rock-salt CsF in Fm-3m by PBE0 -> volume 27.9 Å³/atom; vs measured: volume 27.11 Å³/atom (diffraction)
Nb (columbium) by GGA-PBE -> volume 18.1 Å³/atom; vs measured: volume 17.98 Å³/atom (diffraction)
D03 Fe$_3$Ga in Fm-3m, no. 225 by r²SCAN -> volume 12.2 Å³/atom; vs measured: Fe3Ga (Pm-3m): volume 12.45 Å³/atom (diffraction)
K$_3$Ta$_2$AsSe$_{11}$ in Cc, no. 9 by AM05 -> volume 28.9 Å³/atom; vs measured: volume 27.78 Å³/atom (diffraction)
SnF$_4$ (stannic fluoride) in I4/mmm, no. 139 by B3LYP -> volume 14.5 Å³/atom; vs measured: volume 13.01 Å³/atom (diffraction)
PbCl2-type barium diiodide by rVV10 -> volume 42.6 Å³/atom; vs measured: volume 42.18 Å³/atom (diffraction)
AlN (aluminium nitride) by revPBE+D3 -> volume 10.3 Å³/atom; vs measured: volume 10.43 Å³/atom (diffraction)
NiNb2O6 in Pbcn by rev-vdW-DF2 -> volume 11.1 Å³/atom; vs measured: volume 11.16 Å³/atom (diffraction)
α-dibismuth trimolybdenum dodecaoxide by vdW-DF3-opt2 -> volume 14.0 Å³/atom; vs measured: volume 14.13 Å³/atom (296 K, diffraction)
AuSe (gold monoselenide) in C2/m, no. 12 by r²SCAN -> volume 24.9 Å³/atom; vs measured: volume 23.02 Å³/atom (diffraction)
Hg$_2$SO$_4$ (mercurous sulphate) in P2/c, no. 13 by HSE -> volume 17.7 Å³/atom; vs measured: volume 16.59 Å³/atom (295 K, diffraction)
RbAuI$_3$ in C2/m, no. 12 by r²SCAN -> volume 42.1 Å³/atom; vs measured: volume 40.85 Å³/atom (295 K, diffraction)